First-principles data

As measured, SrTiO3 (Pm-3m) has a volume of 11.91 Å³/atom (diffraction). TPSS predicts that cubic SrTiO₃ has a volume of 12.1 Å³ per atom.

MACE-MPA-0 (machine-learned potential) gives Ta₃VS₁₀ (space group Pmm2) a volume of 22.1 Å³ per atom.

PBEsol predicts that LuLaRu₆Si₄ (space group P6/mmm) has a volume of 16.0 Å³ per atom.

PBE gives ordered Ta₀.₅Nb₀.₅N (space group P-62m) a volume of 10.9 Å³ per atom.

SevenNet-l3i5 (machine-learned potential) gives Ta4Co6RhCu (space group Cm) a volume of 13.2 Å³ per atom.

PET-OMAD-S+D3(BJ) (machine-learned potential) gives In3AsSb2 (space group P3m1) a volume of 31.3 Å³ per atom.

r2SCAN gives YCd₄AsO₄ (space group P4/mmm) a volume of 16.8 Å³ per atom.

r2SCAN gives HfMoN₂ (space group C2/m) a volume of 10.7 Å³ per atom.

PBE+D4 predicts that ordered CdS₀.₅Se₀.₅ (space group P3m1) (-0.5% biaxial strain parallel to (0001)) has a volume of 26.9 Å³ per atom.

MACE-MPA-0 (machine-learned potential) predicts that RhNiAl₂ (space group P4/mmm) ([001] axis strained uniaxially by -1.2%) has a volume of 12.8 Å³ per atom.

Experiment gives Al2O3 (R-3c) a volume of 8.47 Å³/atom (300 K, diffraction). PBEsol predicts that alpha-Al₂O₃ has a volume of 8.6 Å³ per atom.

PBE predicts that Fe₅Pd (space group P-3m1) has a volume of 12.7 Å³ per atom.

Measurements on NbN (Fm-3m) find a volume of 10.47 Å³/atom (diffraction). PBE gives delta-NbN a volume of 10.9 Å³ per atom.

PBEsol predicts that Hg4BeSeTe4 (space group R3m) has a volume of 31.0 Å³ per atom.

PBE gives ordered CrP₀.₅As₀.₅ (space group Pmn2₁) ([010] axis strained uniaxially by +1%) a volume of 13.3 Å³ per atom.

rev-vdW-DF2 gives HfZrNbN3 (space group Imm2) (+0.8% biaxial strain in the (001) plane) a volume of 11.5 Å³ per atom.

PET-OMAD-S (machine-learned potential) gives Ni4SiGe3 (space group Pm) (+2% biaxial strain in the (001) plane) a volume of 13.0 Å³ per atom.

rigid-ion Morse (force field) predicts that GeSiO4 (space group P321) has a volume of 18.2 Å³ per atom.

GFN1-xTB (tight binding) predicts that ordered Si₀.₅Sn₀.₅ (space group P6₃mc) has a volume of 27.5 Å³ per atom.

rigid-ion Morse (force field) predicts that MgZnSi2O6 (space group Cm) has a volume of 10.1 Å³ per atom.

MACE-MPA-0 (machine-learned potential) gives PbSn (space group R-3m) (-1.5% biaxial strain parallel to (10-10)) a volume of 29.6 Å³ per atom.

In the lab, unstrained LaTaO4 (Cmc21) shows a volume of 13.61 Å³/atom (diffraction). PBEsol predicts that LaTaO4 (space group P2/c) (+0.5% uniaxial strain along [001]) has a volume of 13.6 Å³ per atom.

PET-OMAD-S (machine-learned potential) predicts that NbWO4 (space group Cmmm) (+1.6% uniaxial strain along [010]) has a volume of 11.4 Å³ per atom.

rev-vdW-DF2 gives TiBNP (space group P-6m2) a volume of 12.1 Å³ per atom.

Experimentally, CdTe (F-43m) has a volume of 34.01 Å³/atom (diffraction). r2SCAN+D3(BJ) predicts that wurtzite CdTe has a volume of 34.6 Å³ per atom.

SevenNet-l3i5 (machine-learned potential) gives HfMoSi (space group Pnma) a volume of 16.7 Å³ per atom.

PBE+D3(BJ) gives InSe (space group F-43m) a volume of 34.4 Å³ per atom.

In the lab, unstrained ZrMo2 (Fd-3m) shows a volume of 18.15 Å³/atom (diffraction). PET-OMAD-S (machine-learned potential) predicts that cubic Laves phase ZrMo₂ ([110] axis strained uniaxially by +0.8%) has a volume of 17.8 Å³ per atom.

PBE gives K2TaNbO6 (space group R3m) (+3% biaxial strain in the (0001) plane) a volume of 13.8 Å³ per atom.

EAM (force field) predicts that NiMoAl10 (space group P312) has a volume of 16.4 Å³ per atom.

r2SCAN+D3(BJ) gives KNaTa2S6 (space group P4/mmm) (at 8 GPa) a volume of 20.6 Å³ per atom.

SevenNet-0 (machine-learned potential) gives LaLuSc₂O₆ (space group P4/mmm) a volume of 13.2 Å³ per atom.